tetragonal thallium indium diselenide by revTPSS -> atomic volume 27.7 Å^3/atom; vs expt.: volume = 27.77 Å³/atom (diffraction)
B2 WMo in Pm3̄m, No. 221 by r²SCAN -> atomic volume 15.8 Å^3/atom
L12 NbZn₃ in Pm3̄m, No. 221 by GGA-PBEsol -> atomic volume 14.6 Å^3/atom; vs expt.: volume = 15.22 Å³/atom (diffraction)
B3N2Sb in I-4m2 by GGA-PBE -> atomic volume 10.0 Å^3/atom
AuCu3-type Pd₃Mg by GGA-PBE -> atomic volume 15.6 Å^3/atom
wurtzite silver bromide by GGA-PBE -> atomic volume 31.5 Å^3/atom; vs expt.: AgBr (Fm-3m): volume = 24.07 Å³/atom (diffraction)
powellite (calcium molybdate) by PET-OMAD-S (machine-learned potential) -> atomic volume 12.8 Å^3/atom; vs expt.: volume = 12.98 Å³/atom (diffraction)
rock-salt zirconium nitride in Fm3̄m, No. 225 by GGA-PBEsol -> atomic volume 11.8 Å^3/atom; vs expt.: volume = 11.99 Å³/atom (diffraction)
TiSiC₂ in P3m1, No. 156 by r²SCAN -> atomic volume 11.7 Å^3/atom
NbC in P-6m2 by optB88-vdW -> atomic volume 11.8 Å^3/atom; vs expt.: NbC (Fm-3m): volume = 11.16 Å³/atom (diffraction)
Ni₂ZrSi₂ in I4/mmm, No. 139 by PET-OMAD-S (machine-learned potential) -> atomic volume 13.4 Å^3/atom; vs expt.: volume = 13.61 Å³/atom (diffraction)
rhombohedral potassium niobate, +1% uniaxial strain along [0001] by GGA-PBEsol -> atomic volume 12.9 Å^3/atom; vs expt.: unstrained KNbO3 (P4mm): volume = 12.98 Å³/atom (diffraction)